Simulation summary

Formula & Symmetry & Case & experiment & Method & Remark & Result \\
\hline
Pd2InGa & P4/mmm & - & - & r²SCAN & doubtful & density of states within about 0.2 eV of the Fermi level 0.383 states/eV per atom; mean Fermi velocity 7.339 10⁵ m/s; Drude plasma energy (along c) 6.743 eV \\
BCo$_2$ & No. 140 & +0.8% (001) biaxial strain & unstrained BCo2 (I4/mcm): ordered moment = 0.81 μB (single crystal, for Co, magnetometry) & r²SCAN & - & density of states within about 0.2 eV of the Fermi level 0.519 states/eV per atom; spin polarisation near the Fermi level -57.74 %; largest spin moment on one atom 1.450 μB; energy relative to the unstrained cell 1.721 meV/atom; mean in-plane stress, positive in tension 3.726 GPa \\
C$_2$RhY & No. 38 & -1% uniaxial deformation along [010] & - & r²SCAN+D3(BJ)-ATM+SOC & - & density of states within about 0.2 eV of the Fermi level 0.178 states/eV per atom; energy relative to the unstrained cell 0.912 meV/atom; uniaxial stress, positive in tension -2.211 GPa \\
ScPtPdIn & F-43m & - & - & HSE06 & - & density of states within about 0.2 eV of the Fermi level 0.376 states/eV per atom; mean Fermi velocity 8.487 10⁵ m/s; shear modulus (Hill average) 43.45 GPa; Young's modulus (Hill average) 118.3 GPa; Poisson's ratio (Hill average) 0.361 \\
AuPtY$_2$ & No. 225 & - & - & LAK & - & density of states within about 0.2 eV of the Fermi level 0.617 states/eV per atom; mean Fermi velocity 6.547 10⁵ m/s \\
CPbSi$_4$ & No. 44 & -3.6% uniaxial deformation along [010] & - & LDA & - & density of states within about 0.2 eV of the Fermi level 0.278 states/eV per atom; energy relative to the unstrained cell 10.19 meV/atom; uniaxial stress, positive in tension -4.957 GPa \\
C$_2$GaGeMo$_4$ & No. 187 & - & - & rSCAN & - & density of states within about 0.2 eV of the Fermi level 0.512 states/eV per atom \\
AlNbNi$_2$ & No. 123 & in the NbPd$_2$Al lattice & - & r²SCAN & - & density of states within about 0.2 eV of the Fermi level 0.838 states/eV per atom; mean Fermi velocity 3.640 10⁵ m/s; Drude plasma energy (mean over directions) 5.341 eV; Drude plasma energy (in the basal plane) 5.731 eV; Drude plasma energy (along c) 4.461 eV; resistivity times mean free path, ρλ (mean over directions) 8.272 10⁻¹⁶ Ω m² \\